Simulation summary

crystal; space group; system; observed; functional; volume [Å³ per atom]
Mn2In4O9; Cm; -; -; r2SCAN+U; 12.2
Ca2Ni3Ge2; Pmma; -; -; r²SCAN; 17.8
SrMnSn; P4/nmm; -; volume 27.89 Å³/atom (diffraction); r²SCAN; 28.1
Sr3Be3W2O12; Ia-3d; -; -; r²SCAN; 11.3
NaNi2Te3; R-3m; -; -; r²SCAN; 30.6
BaZn(CO3)2; R-3m; -; -; r²SCAN; 12.2
Sc2Ir5BeB2; P4/mbm; -; -; GGA-PBE; 12.9
YF3; P63/mmc; -; YF3 (Pnma): volume 11.96 Å³/atom (diffraction); optB86b-vdW; 14.1
K2CuNbS4; Fddd; -; volume 26.50 Å³/atom (diffraction); r2SCAN+rVV10; 25.6
MoNiP; Pnma; -; MoNiP (P-62m): volume 12.24 Å³/atom (diffraction); GGA-PBE; 12.4
brownmillerite-type Sr2Co2O5; Ima2; -; volume 13.36 Å³/atom (diffraction); r2SCAN+U+rVV10; 12.9
CrNiRh; Amm2; -; -; r²SCAN; 12.4
C14 SrMg2; P63/mmc; -; volume 31.40 Å³/atom (diffraction); r²SCAN; 31.4
LuMnAl; P4_122; -; -; r²SCAN; 18.7
BaVO3; P6_3/mmc; -; -; r²SCAN; 13.7
Pd2SeSCl2; Cm; -; -; r2SCAN+rVV10; 22.2
Cs2SeO4; Pnma; -; volume 21.71 Å³/atom (diffraction); r²SCAN; 21.9
TiCuAl; Amm2; without spin polarization; -; r²SCAN; 14.4
AgFeCl3; C2221; -; -; r2SCAN+rVV10; 20.3
LiBaTaO4; I-4; -; -; HSE06; 16.7
LaPCl; C2/m; -; -; r2SCAN+rVV10; 26.5
HgTaBr7; P1; -; -; r2SCAN+D4; 34.2
FeTcO3; Pna2_1; -; -; r2SCAN+U; 10.5
BaFe2P2; I4/mmm; -; volume 18.35 Å³/atom (diffraction); GGA-PBEsol; 17.2